crystal; space group; case; theory; remark; magnetic moment [Bohr magnetons per atom]; lab value
VMo3SSe7; #156; -; HSE06; -; 0.08; -
Tl4MnSnF12; #166; +1% biaxial strain in the (0001) plane, other dimensions held; r²SCAN; -; 0.17; -
Ba3NiO4; #167; -1% uniaxial strain along [0001]; r²SCAN; -; 0.25; -
Mn2CoIn; F-43m; -; rSCAN; doubtful; 0.47; saturation moment per atom 0.475 μB (polycrystal, 5 K, SQUID)
Co5GaC2; #71; +1% biaxial strain in the (001) plane, other dimensions held; r²SCAN; doubtful: the cell isn't fully relaxed; 0.02; -
RuPd3Ge2Si2; #99; -; MGGAC; -; 0.07; -
Co2Au10InSn3; #8; spins ferromagnetic; TM; -; 0.18; -
In3TiSn2O6; C2/m; C2/m order with 67% unlike pairs; PBEsol; -; 0.07; -
1T-VTe2; -; -1.5% biaxial strain in the (0001) plane; rev-vdW-DF2; -; 0.22; -
SrCaFeN2; #12; -2.25% uniaxial strain along [100]; AK13; -; 0.00; -
Eu2PBr; #166; +2% uniaxial strain along [11-20]; PBEsol; -; 3.47; -
CeMn3B2; #191; -; PBEsol; -; 0.65; -
Ta3FeCo7Sn; #160; -; optB88-vdW+SOC; -; 0.31; -
MnFe3PtNi3; #44; +0.5% biaxial strain in the (001) plane; r²SCAN; -; 1.91; -
V2SSe3; #25; on the lattice of Mo2SSe3; EV93; -; 0.33; -
VPd5; #65; -1.6% biaxial strain in the (100) plane; SOGGA; -; 0.06; -
Pr2O2S; P-3m1; +1.5% biaxial strain in the (11-20) plane; r²SCAN; -; 0.80; -
NaNiTl2F6; I4/mmm; on the lattice of NaPdTl2F6; r²SCAN; -; 0.10; -
Sc2Ru3Co; R-3m; -1% uniaxial strain along [0001]; LDA; -; 0.01; -
Sr2La2NiW2O12; R-3m; at 5 GPa; r²SCAN; -; 0.11; Sr2La2NiW2O12 (R-3) at ambient pressure: saturation moment per atom 0.1016 μB (powder, 2 K, SQUID saturation magnetization)
CoNi2Cu2; #44; -; PBEsol; -; 0.50; -
MnNiTe2O8; #164; on the lattice of MnNiSe2O8; mTASK; -; 0.58; -
CmPt2; #227; at 12 GPa; LDA; -; 2.28; -
Rb2MnFeC6N6; #225; +0.5% uniaxial strain along [111]; r²SCAN; -; 0.06; -
Fe3PtPdNi7; #47; -; r²SCAN; -; 1.29; -
Hf2TiCrN4; #65; -; HSE06; doubtful; 0.12; -
SmRhP; #109; on the lattice of LaRhP; PBEsol; -; 1.83; -
Co2PtFe8; C2/m; -; r²SCAN; -; 2.43; -
VMnAl2; P4/mmm; -1.5% biaxial strain in the (001) plane; HSE06; -; 0.85; -
Co4PtFe; #25; -; OFR2; -; 1.65; -
Cs2MoI3Br3; #164; -; r2SCAN+rVV10; -; 0.22; -
Ba3V2O7; #139; -; r²SCAN; -; 0.17; -